DFT-r2SCAN run on Cs3AsCl6 (space group R-3c) finished: calculated bandgap = 3.83 eV
DFT-r2SCAN run on Zr2CrH6 (space group I4/mmm) finished: largest site-resolved magnetic moment = 2.68 μB, magnetic polarization J = 0.51 T, magnitude of the spin polarization at the Fermi level = 4 %, energy by which FM order is favored over the best competing order = 23 meV per magnetic atom
DFT-r2SCAN run on NaTaS3 (space group C2/m) finished: D_calc = 5.31 g/cm3, atomization energy per atom = 4.74 eV atom⁻¹
PBEsol+U+V (U and V by linear response) run on Ca2MnWO6 (space group R3) finished: highest PBEsol+U+V on-site magnetic moment = 4.15 μB
DD-r2SCANH run on calcium sulfate (space group I4_1/amd) finished: smallest vertical gap relative to the band gap Eg, both from DD-r2SCANH = 0.00 eV
an optimally tuned hybrid (PBE-based, with a spin-orbit correction) run on Sr2ZnO2Cl2 (space group I4/mmm) finished: calculated smallest vertical gap minus fundamental gap at the optimally tuned hybrid level = 1.76 eV
r2SCAN+rVV10 run on Rb2CuInI6 (space group P1) finished: magnetic moment = 0.00 μ_B/atom
DFT-HSE06 run on LiBaAlSb2 (space group P3m1) finished: calculated bandgap = 0.26 eV
DFT-r2SCAN run on ScRu2Pd2Al3 (space group R3m) finished: calculated bandgap = 0.00 eV
DFT-PBE run on EuZrF6 (space group Fm-3m) finished: average volume per atom = 22.2 Å3/atom
DFT-r2SCAN run on Rb2Nb2F11 (space group I4/mmm) (remark: the magnetic order is undecided) finished: largest site-resolved magnetic moment = 0.22 μB, magnetic polarization J = 0.04 T, energy by which FM order is favored over the best competing order = 1 meV per magnetic atom
DFT-PBEsol run on CuBS2 (space group C222) finished: D_calc = 4.17 g/cm3
DFT-r2SCAN run on MgBeC4 (space group P4_2/nnm) finished: D_calc = 1.66 g/cm3, formation energy with respect to competing phases = 439 meV/atom, atomization energy per atom = 5.63 eV atom⁻¹
DFT-r2SCAN run on ordered Cs1.5Na0.5CN (space group P-3m1) finished: average volume per atom = 40.6 Å3/atom
DFT-PBE run on Na2HF (space group Pnma) finished: magnetic moment = 0.00 μ_B/atom
DFT-r2SCAN run on Fe6NiInH2 (space group Fm-3m) finished: calculated bandgap = 0.00 eV
DFT-r2SCAN run on Fe4NiAl8 (space group I4mm) finished: D_calc = 5.13 g/cm3, formation energy with respect to competing phases = 42 meV/atom, atomization energy per atom = 4.29 eV atom⁻¹, electronic DOS g(EF) = 0.30 per eV per atom
DFT-r2SCAN run on Rb2Ba4Si2O9 (space group I4/m) finished: formation energy = -2.87 eV atom⁻¹
r2SCAN+rVV10 run on barium perchlorate (space group Fddd) finished: average volume per atom = 13.6 Å3/atom [experimental value: volume 13.84 Å³/atom (298 K, diffraction)]
DFT-PBE run on calcium scandate (space group Cmcm) finished: average volume per atom = 12.1 Å3/atom [experimental value: CaSc2O4 (Pnma): volume 11.80 Å³/atom (diffraction)]
DFT-r2SCAN run on niobium pentachloride (space group P-1) finished: D_calc = 2.63 g/cm3, formation energy with respect to competing phases = -204 meV/atom, atomization energy per atom = 3.67 eV atom⁻¹ [experimental value: NbCl5 (C2/m): density 2.75 g/cm³ (298 K)]
DFT-PBE run on La2IrI2 (space group R-3m) finished: formation energy = -1.18 eV atom⁻¹
r2SCAN+U+rVV10 run on Cs2MnBr2Cl4 (space group I4/mmm) finished: average volume per atom = 29.9 Å3/atom
r2SCAN+rVV10 run on Mn4Sb2Se (space group P4_2/nmc) finished: formation energy = -0.32 eV atom⁻¹
DFT-r2SCAN run on ordered LiIn0.5Al0.5Sn (space group P-4m2) finished: calculated direct band gap = 0.45 eV
DFT-r2SCAN run on Zr6TiFe14Co8 (space group Fm-3m) finished: magnetic moment = 1.35 μ_B/atom
DFT-HSE06 run on Lu2WO6 (space group P2/c) finished: average volume per atom = 12.0 Å3/atom [experimental value: volume 11.96 Å³/atom (300 K, diffraction)]
the RPA on formation and cohesion (on PBEsol's orbitals) run on CrB-type YGe (space group Cmcm) finished: ΔEf^RPA = -0.96 eV atom⁻¹, E_coh (RPA) = 4.80 eV atom⁻¹
DFT-PBE run on LiVF3 (space group R-3c) finished: D_calc = 3.28 g/cm3, formation energy with respect to competing phases = 102 meV/atom, atomization energy per atom = 4.72 eV atom⁻¹
spin-polarised G₀W₀@HSE06 run on K3Mn2P2F (space group I4/mmm), start: HSE06 finished: onset of empty d states above EC in HSE06-based G0W0 = 0.77 eV
r2SCAN+U run on cobalt orthoborate (space group I-43m) finished: formation energy = -1.84 eV atom⁻¹
r2SCAN+U+rVV10 run on LiTl2FeCl6 (space group Fm-3m) finished: formation energy = -1.33 eV atom⁻¹